Formula & Symmetry & System & Functional & Remark & Result & observed \\
\hline
Na$_2$GeMoN$_4$ & I$\bar{4}$ & - & hybrid DFT (HSE06) & - & lowest zone-center optical phonon frequency (negative if imaginary) 126.1 cm^-1 & - \\
Cu2HgSnSe3Te & Cm & - & DFT (r2SCAN) & - & volume 26.0 Å3/atom & - \\
SrThBr6 & R-3 & on the lattice of SrThCl6 & DFT (r2SCAN) & without LO-TO splitting & highest phonon wavenumber at q = 0 (without LO–TO splitting) 201 cm^-1 & - \\
In$_2$AlP$_2$Sb & P3m1 & - & MACE-MPA-0 (machine-learned potential) & - & volume 27.2 Å3/atom & - \\
IBrCl2 & P-1 & at 2 GPa & r2SCAN+D3(BJ) & - & theoretical band gap E$_g$ 1.49 eV & - \\
TiMn2Si & Fm-3m & - & DFT (PBEsol) & - & magnetic moment per atom 0.49 μB per atom & - \\
KCd$_2$GaSe$_4$ & I$\bar{4}$ & - & DD-r2SCANH & - & theoretical min. direct gap 1.996 eV & - \\
HfNb$_3$CN$_3$ & Pm$\bar{3}$m & - & DFT (r2SCAN) & - & volume 11.1 Å3/atom & - \\
NaAg$_3$ZrS$_4$ & P$\bar{4}$3m & - & DFT (PBEsol) & - & theoretical min. direct gap 1.745 eV & - \\
Ti$_3$FeAl$_4$ & P4/mmm & - & PET-OMat-S (machine-learned potential) & without LO-TO splitting & highest phonon wavenumber at q = 0 (without LO–TO splitting) 333 cm^-1 & - \\
Mg4ZnS5 & I-4m2 & - & r2SCAN+rVV10 & - & volume 21.8 Å3/atom & - \\
Hf2TaVC4 & I4/mmm & - & DFT (r2SCAN) & - & volume 11.3 Å3/atom & - \\
TaNiCu & P-6m2 & - & MACE-MPA-0 (machine-learned potential) & - & lowest zone-center optical phonon frequency (negative if imaginary) 89.33 cm^-1 & - \\
NaMg$_2$AlTe$_4$ & I$\bar{4}$2m & - & r2SCAN+D4 & - & ΔE$_f$ -0.93 eV atom⁻¹ & - \\
orthorhombic OsB$_2$ & - & - & DFT (r2SCAN) & - & λ$_e$-ph 0.484; conduction-electron mean free path at room temperature 6.887 nm & electron–phonon coupling constant = 0.5 (by McMillan's formula, inverted McMillan formula) \\
CaCdSn$_2$O$_6$ & Imm2 & - & HSEsol+SOC & - & theoretical min. direct gap 3.160 eV & - \\